DFT results

FrCdCl₃ (Pm-3m, no. 221) by PBEsol+D3(BJ)+SOC => formation energy per atom -1.62 eV atom⁻¹
RuCo₅ (P-62m, no. 189) by r2SCAN (remark: doubtful) => lowest q = 0 optical phonon frequency ν_opt (minus sign if imaginary) -496.6 1/cm
LaAuZn3 (I4mm) by PBEsol (remark: without LO-TO splitting) => maximum zone-center phonon frequency (no LO-TO splitting) 192 1/cm
CdPb4SSe4 (I-4m2) by PBEsol => formation energy per atom -0.32 eV atom⁻¹
In₂AlGaN₃Sb (Cm, no. 8), on the lattice of In2AlGaN3As by HSE06 => density of states within about 0.2 eV of the Fermi energy 0.144 states/eV per atom
Ti₃MoRu₂ (P4/mmm, no. 123) by HSE06 => density of states within about 0.4 eV of the Fermi energy 0.537 states/eV per atom
Al2TeSeAt2 (P-1) by HISS (remark: doubtful: it includes the strain energy of another functional's geometry) => formation energy referenced to the C2/m phases of AlSeAt and AlTeAt 1.013 meV/atom
V₃PtGeSi₃ (P4mm, no. 99) by AM05 (remark: doubtful: it includes the strain energy of another functional's geometry) => formation energy per atom -0.29 eV atom⁻¹
SnN (P-62m) by r2SCAN-L => average volume per atom 14.5 Å³ per atom
YTiNO₂ (I2₁2₁2₁, no. 24) by PBEsol => average volume per atom 11.3 Å³ per atom
LiCuAl₂Te₄ (I-4, no. 82) by PET-MAD-S 1.6 (machine-learned potential) => bulk elastic modulus 40 GPa
SrCd₂Sn₂ (I4/mmm, no. 139) by PBEsol+D3 (remark: doubtful: it includes the strain energy of another functional's geometry) => formation energy per atom -0.35 eV atom⁻¹
Ru₂FePd₅ (I4/mmm, no. 139) by BEEF-vdW (remark: not the ground state) => calculated band gap 0.00 eV
B2 CoHf, on the lattice of CoIn by LDA => calculated band gap 0.00 eV
AuInSn (P4/nmm, no. 129) by AM05 => average volume per atom 22.5 Å³ per atom
WNi₂Cu (P4/mmm, no. 123) by MACE-MPA-0 (machine-learned potential) => polycrystalline shear modulus in the Voigt-Reuss-Hill approximation 73.26 GPa, E_VRH 194.4 GPa, C11 314.9 GPa, C12 131.6 GPa, C13 156.9 GPa, C33 199.3 GPa
YIn₃O₆ (R3, no. 146) by PBEsol => average volume per atom 13.1 Å³ per atom
alpha-quartz GeO2 (P3121), +1.6% uniaxial strain along [1-100], other dimensions held by r2SCAN => lowest q = 0 optical phonon frequency ν_opt (minus sign if imaginary) 117.1 1/cm, one-third of the trace of the high-frequency dielectric tensor 2.924, long-wavelength index of refraction (isotropic average) 1.710 [experiment: unstrained GeO2 (P42/mnm): electronic permittivity = 4.1 (in the basal plane); unstrained GeO2 (quartz, P3121): refractive index = 1.735]
KBaP (F-43m, no. 216) by mBEEF => average volume per atom 37.2 Å³ per atom
V₃Mo (Fm-3m, no. 225) by r2SCAN+SOC => density of states within about 0.2 eV of the Fermi energy 1.407 states/eV per atom
Ga₃SiCN₃ (Pm, no. 6) by HSE06 => calculated band gap 3.87 eV
SrMgPd₂Ga (I-4m2, no. 119) by rVV10 => formation energy per atom -0.65 eV atom⁻¹
CsRbY2O4 (P-6m2) by HSE06 => calculated E_g^dir 4.741 eV
Ag2Bi2SeTe3 (C2/m) by PBEsol => lowest q = 0 optical phonon frequency ν_opt (minus sign if imaginary) 17.86 1/cm